First-principles data

[DFT (PBE)] MnRhSi [Pnma, #62]: net magnetic moment μ = 1.14 μB per atom
[r2SCAN meta-GGA] CoVP2O8 [P21/m]: net magnetic moment μ = 0.17 μB per atom
[WC] AgOsCa2O6 [Fm-3m]: net magnetic moment μ = 0.12 μB per atom
[vdW-DF-C09] MnNbO4 [I-4m2, #119]: net magnetic moment μ = 0.64 μB per atom
[DFT (PBE)] YTiFe2Co2 [Imm2, #44] (remark: doubtful): net magnetic moment μ = 0.79 μB per atom
[DFT (PBEsol)] Fe2CoNi [Pmmm], +3% biaxial strain in the (100) plane, other dimensions held: net magnetic moment μ = 1.84 μB per atom
[vdW-DF-cx] VPtSe4 [C2/m, #12], +2.4% biaxial strain in the (100) plane: net magnetic moment μ = 0.22 μB per atom
[PBE+U] Cu2CoNiO4 [C2/c]: net magnetic moment μ = 0.00 μB per atom
[PW91] MnFePd [P3m1, #156] (remark: not the ground state): net magnetic moment μ = 2.14 μB per atom
[DFT-LDA] LiFeF3 [Cmc21, #36], +2.4% biaxial strain in the (001) plane, other dimensions held: net magnetic moment μ = 0.00 μB per atom
[BLYP] MnFePtNi5 [P4/mmm], -1.5% biaxial strain in the (100) plane: net magnetic moment μ = 1.22 μB per atom
[DFT (PBEsol)] WVSi2 [Pmc21, #26], on the lattice of WTiSi2: net magnetic moment μ = 0.16 μB per atom
[DFT-LDA] GaVCGe [P3m1]: net magnetic moment μ = 0.13 μB per atom
[r2SCAN meta-GGA] NbZr2TiO8 [C2/m, #12]: net magnetic moment μ = 0.08 μB per atom
[DFT (PBE)] LaCo9Pt2 [P4/mbm, #127]: net magnetic moment μ = 1.25 μB per atom
[DFT (PBEsol)] Ni2Cu3 [R-3m, #166], +1% uniaxial strain along [0001] (remark: doubtful): net magnetic moment μ = 0.06 μB per atom
[DFT (PBEsol)] Mn3Co3GaGe [P4mm, #99]: net magnetic moment μ = 1.18 μB per atom
[DFT (PBE)] NiFe [R-3m, #166]: net magnetic moment μ = 1.54 μB per atom; vs expt.: Fe0.5Ni0.5 (alloy, Fm-3m): saturation moment per atom 1.56 μB (single crystal, 300 K, disordered, volume magnetization)
[DFT (PBE)] AuCuMn2Sb2 [Cm, #8], +1% uniaxial strain along [001]: net magnetic moment μ = 0.00 μB per atom
[r2SCAN meta-GGA] FeGaO3 [R32, #155]: net magnetic moment μ = 0.00 μB per atom; vs expt.: FeGaO3 (orthorhombic Pc2_1n, Pna21): saturation moment per atom 0.09 μB (ceramic, 5 K, vibrating sample magnetometry)
[PBE+U] MnCoPt2O6 [Cmmm]: net magnetic moment μ = 0.00 μB per atom
[DFT (PBE)] CaFe6Bi2 [P3m1]: net magnetic moment μ = 1.73 μB per atom
[mBJ] spinel CoRh2O4, +1% biaxial strain in the (001) plane: net magnetic moment μ = 0.00 μB per atom
[DFT (PBEsol)] B2 MnNi [Pm-3m], +1.2% biaxial strain in the (110) plane (remark: not the ground state): net magnetic moment μ = 0.00 μB per atom